C4H8N2O2 (Pbca): theory against experiment

Volume. Calculations give 8.13 Å³/atom with r2SCAN+rVV10. In the lab it is 8.46 Å³/atom (113 K, diffraction).